First-principles data

## Zr4SnC2Sb [P-6m2, no. 187]
PET-OMat-S (machine-learned potential) results
single-crystal elastic constant C44: 83.92 GPa
νH: 0.269
longitudinal wave speed cL in a polycrystal: 5.525 km s⁻¹
isotropic aggregate VS: 3.105 km s⁻¹
Debye temperature from elastic wave velocities: 391.5 K

## RbKNaAs [P63mc, no. 186], same cell size and shape as RbKNaSb
SOGGA results
single-crystal elastic constant C44: 6.99 GPa
νH: 0.236
longitudinal wave speed cL in a polycrystal: 2.482 km s⁻¹
isotropic aggregate VS: 1.458 km s⁻¹
Debye temperature from elastic wave velocities: 142.7 K

## HgMg5Se4Te2 [P3m1, no. 156]
PET-OMat-S (machine-learned potential) results
single-crystal elastic constant C44: 11.73 GPa
νH: 0.351
longitudinal wave speed cL in a polycrystal: 3.720 km s⁻¹
isotropic aggregate VS: 1.784 km s⁻¹
Debye temperature from elastic wave velocities: 192.3 K

## Hg2ZnSTe2 [I-4m2]
DFT (r2SCAN) results
single-crystal elastic constant C44: 22.79 GPa
νH: 0.342
longitudinal wave speed cL in a polycrystal: 3.190 km s⁻¹
isotropic aggregate VS: 1.562 km s⁻¹
Debye temperature from elastic wave velocities: 168.3 K

## Pd3Pb4 [R-3m, no. 166]
PET-MAD-S 1.6 (machine-learned potential) results
single-crystal elastic constant C44: 26.28 GPa
νH: 0.386
longitudinal wave speed cL in a polycrystal: 2.900 km s⁻¹
isotropic aggregate VS: 1.248 km s⁻¹
Debye temperature from elastic wave velocities: 146.2 K

## B1 NbC
DFT (PBEsol) results
single-crystal elastic constant C44: 174.3 GPa
νH: 0.227
longitudinal wave speed cL in a polycrystal: 8.772 km s⁻¹
isotropic aggregate VS: 5.216 km s⁻¹
Debye temperature from elastic wave velocities: 773.3 K
expt.: C44 150 GPa (rock salt, single crystal), Poisson's ratio 0.21 (fcc), Debye temperature 790 K (calorimetric, T³ term of the low-temperature heat capacity)

## La2RhIn4Pb2 [I4/mmm]
MACE-MPA-0 (machine-learned potential) results
single-crystal elastic constant C44: 21.40 GPa
νH: 0.295
longitudinal wave speed cL in a polycrystal: 3.435 km s⁻¹
isotropic aggregate VS: 1.852 km s⁻¹
Debye temperature from elastic wave velocities: 204.0 K

## Ru9Co [P-6m2, no. 187]
PET-OMat-S (machine-learned potential) results
single-crystal elastic constant C44: 146.9 GPa
νH: 0.249
longitudinal wave speed cL in a polycrystal: 6.477 km s⁻¹
isotropic aggregate VS: 3.745 km s⁻¹
Debye temperature from elastic wave velocities: 519.6 K

## Y6FeAs2 [P-62m, no. 189]
MACE-MPA-0 (machine-learned potential) results
single-crystal elastic constant C44: 41.47 GPa
νH: 0.295
longitudinal wave speed cL in a polycrystal: 4.598 km s⁻¹
isotropic aggregate VS: 2.478 km s⁻¹
Debye temperature from elastic wave velocities: 284.0 K

## Co2Pd5Cu [I4/mmm]
MACE-MPA-0 (machine-learned potential) results
single-crystal elastic constant C44: 99.06 GPa
νH: 0.314
longitudinal wave speed cL in a polycrystal: 4.812 km s⁻¹
isotropic aggregate VS: 2.505 km s⁻¹
Debye temperature from elastic wave velocities: 344.6 K

## BaCaAg2Te2F2 [P4mm, no. 99]
PET-MAD-S 1.6 (machine-learned potential) results
single-crystal elastic constant C44: 22.68 GPa
νH: 0.318
longitudinal wave speed cL in a polycrystal: 3.569 km s⁻¹
isotropic aggregate VS: 1.843 km s⁻¹
Debye temperature from elastic wave velocities: 215.9 K

## Ti5Ru3Ga2 [P3m1]
PET-OMat-S (machine-learned potential) results
single-crystal elastic constant C44: 9.61 GPa
νH: 0.399

## Sc2PdCu [Fm-3m, no. 225]
DFT (r2SCAN) results
single-crystal elastic constant C44: 43.88 GPa
νH: 0.338
longitudinal wave speed cL in a polycrystal: 5.096 km s⁻¹
isotropic aggregate VS: 2.522 km s⁻¹
Debye temperature from elastic wave velocities: 324.8 K

## CuCd2GaS4 [I-42m, no. 121]
PET-MAD-S 1.6+D3(BJ) (machine-learned potential) results
single-crystal elastic constant C44: 30.15 GPa
νH: 0.360
longitudinal wave speed cL in a polycrystal: 4.604 km s⁻¹
isotropic aggregate VS: 2.154 km s⁻¹
Debye temperature from elastic wave velocities: 259.8 K

## Ti2GaAl3 [R-3m, no. 166], same cell size and shape as Hf2GaAl3
HSE03 results
single-crystal elastic constant C44: 75.74 GPa
νH: 0.148
longitudinal wave speed cL in a polycrystal: 6.759 km s⁻¹
isotropic aggregate VS: 4.344 km s⁻¹
Debye temperature from elastic wave velocities: 551.6 K

## Sr4PbSe5 [I4/mmm]
SevenNet-l3i5 (machine-learned potential) results
single-crystal elastic constant C44: 14.30 GPa
νH: 0.285
longitudinal wave speed cL in a polycrystal: 3.686 km s⁻¹
isotropic aggregate VS: 2.019 km s⁻¹
Debye temperature from elastic wave velocities: 213.2 K